Computed values

Compound  Space group  Case  lab value  Method  Remark  Result
ZrTi$_{3}$N$_{4}$  Pmmm  -  -  MS-PBEl  -  DOS within ~0.2 eV of E$_{F}$ 0.385 states/eV per atom
SrCaS$_{2}$  R$\bar{3}$m  +3% biaxial strain in the (10-10) plane  -  AM05  -  energy relative to the unstrained structure 14.46 meV/atom; mean biaxial stress (tension positive) 2.979 GPa
InGa$_{3}$Al$_{2}$Sb$_{6}$  Pmm2  -  -  TASK  -  calculated band-gap energy 0.9 eV
CsK$_{2}$Na$_{2}$H$_{5}$  C2/m  -  -  r2SCAN meta-GGA  -  directional harmonic mean hole mass ⟨1/m$_{h}$*⟩⁻¹ 1.587 m₀; frequency of the highest optical mode at Γ in the computed cell 801.9 cm⁻¹; ΔE$_{mix}$ vs. C2/m CsK$_{4}$H$_{5}$ and C2/m CsNa$_{4}$H$_{5}$ 25.06 meV/atom
ZrFeRhGa  F$\bar{4}$3m  -  -  PET-OMAD-S (machine-learned potential)  -  lowest q = 0 optical phonon frequency ν$_{opt}$ (minus sign if imaginary) 187.2 cm⁻¹
ferroelectric LiNbO3  R3c  -  electronic permittivity 4.5 (single crystal, at 1060 nm, square of refractive index at 1.06 um), refractive index 2.2 (average index), size of the birefringence 0.09 (single crystal, at 589 nm)  BLYP  -  relative permittivity ε$_{r}$ (electronic contribution, averaged over directions) 5.301; n$_{avg}$ (long-wavelength limit, mean over directions) 2.302; birefringence (n$_{e}$ − n$_{o}$) -0.064
PdNi  Pm$\bar{3}$m  -  -  DFT-LDA  -  calculated band-gap energy 0.0 eV
Li$_{2}$Zn$_{3}$Al  R$\bar{3}$m  -  -  HSE06 hybrid DFT  -  DOS within ~0.2 eV of E$_{F}$ 0.266 states/eV per atom
Sr2CoZnO2Se2  P3m1  -  -  BLYP  not the ground state; doubtful: it includes the strain energy of another functional's geometry  heat of formation -1.9 eV per atom
Y$_{4}$Te$_{3}$Se$_{2}$S$_{2}$  C2  -  -  WC  doubtful: it includes the strain energy of another functional's geometry  ΔE$_{mix}$ vs. C2/m Y$_{4}$Te$_{3}$S$_{4}$ and C2/m Y$_{4}$Te$_{3}$Se$_{4}$ 13.09 meV/atom
TaNb$_{2}$Ru$_{6}$Pt$_{3}$  C2/m  -  -  WC  -  calculated band-gap energy 0.0 eV
ilmenite-type ZnSiO$_{3}$  R$\bar{3}$  at 10 GPa  ZnSiO3 (C2/c) at ambient pressure: volume 11.05 Å³/atom (diffraction)  BEEF-vdW  -  volume 9 Å³/atom
Cu$_{2}$In$_{2}$S$_{3}$Te  C2  -  -  r2SCAN meta-GGA  -  distance from copper to the closest atom in its first coordination shell 2.309 angstrom; largest Cu–ligand distance in the first coordination shell 2.594 angstrom
InAl4As3Bi2  Imm2  -  -  DFT (PBEsol)  -  G$_{H}$ 28.28 GPa; E$_{Hill}$ 72.45 GPa; Hill-averaged Poisson ratio 0.281; longitudinal sound speed in the polycrystalline material 4.199 km/s; speed of sound (shear waves, polycrystal) 2.317 km/s; Debye temperature from elastic constants 255.3 K
Mo$_{2}$STe$_{3}$  P$\bar{3}$m1  -2% biaxial strain in the (0001) plane  -  rVV10  -  calculated band-gap energy 0.0 eV
In$_{5}$GaAs$_{6}$  P31m  -  -  r2SCAN meta-GGA  -  volume 27 Å³/atom
Cu$_{2}$MnSiSe$_{4}$  Fmm2  -  -  SevenNet-0 (machine-learned potential)  -  volume 22 Å³/atom
K$_{2}$HfWO$_{6}$  Fm$\bar{3}$m  -  -  DFT (PBEsol)  -  G$_{H}$ 116.8 GPa; E$_{Hill}$ 290.3 GPa; elastic stiffness c11 417.3 GPa; elastic stiffness c12 72.80 GPa; elastic stiffness c44 89.69 GPa
GeSi4C4Sn  I-4  +1.5% uniaxial strain along [001]  -  HSE06 hybrid DFT  -  calculated minimum direct band gap 1.784 eV
Pd2AgZn  P4/mmm  -  -  DFT (PBEsol)  -  lowest q = 0 optical phonon frequency ν$_{opt}$ (minus sign if imaginary) 114.6 cm⁻¹; phonon-limited in-plane resistivity ρ$_{ab}$ at 300 K 2.739 micro-ohm cm; 300 K lattice-scattering resistivity along c 2.791 micro-ohm cm; λ 0.108; electron mean free path at 300 K 45.52 nm
Mg$_{4}$Bi$_{2}$O  I4/mmm  -  -  TASK  -  m$_{e}$* 0.27 m₀
CaReF$_{6}$  R$\bar{3}$  -2% biaxial strain in the (11-20) plane  -  HSEsol  -  volume 17 Å³/atom
Ca$_{3}$PbF$_{8}$  Pm$\bar{3}$m  -0.8% biaxial strain in the (001) plane  -  HSE06 hybrid DFT  -  calculated minimum direct band gap 7.041 eV
Hf$_{2}$ZrAg  P4/mmm  -  -  r2SCAN meta-GGA  -  DOS within ~0.2 eV of E$_{F}$ 0.750 states/eV per atom; ⟨v$_{F}$⟩ 3.017 10⁵ m/s; intraband plasma frequency ω$_{p}$ (isotropic average) 3.227 eV; in-plane Drude plasma frequency 3.429 eV; ħω_p,c 2.777 eV; orientationally averaged ρλ figure of merit 17.93 10⁻¹⁶ Ω m²